crystal & symmetry & case & functional & remark & computed min. direct gap [eV] & experiment \\
\hline
InF3 & R-3c & - & HSE & - & 6.32 & band gap = 8.2 eV \\
monoclinic CuNb₃O₈ & P2₁/c, No. 14 & geometry: r2SCAN & HISS & - & 2.29 & smallest direct gap = 1.45 eV (powder, optical absorption edge) \\
marcasite FeTe2 & Pnnm & - & PBE0 & - & 2.36 & - \\
alpha-manganese sulphate & - & - & r2SCAN+U & - & 5.03 & - \\
spinel zinc gallium oxide & Fd-3m, No. 227 & geometry: r2SCAN & LC-ωPBE & - & 10.09 & - \\
BeI2 & I41/acd & - & HSE06, corrected for spin-orbit coupling & it relaxed far from the starting structure & 4.91 & - \\
trigonal CaZn₂P₂ & P-3m1, No. 164 & geometry: r2SCAN & LAK & - & 1.89 & - \\
monoclinic LiNb₃O₈ (lithium triniobate) & P2₁/c, No. 14 & - & HSEsol & - & 4.76 & band gap = 3.89 eV (powder, optical absorption edge) \\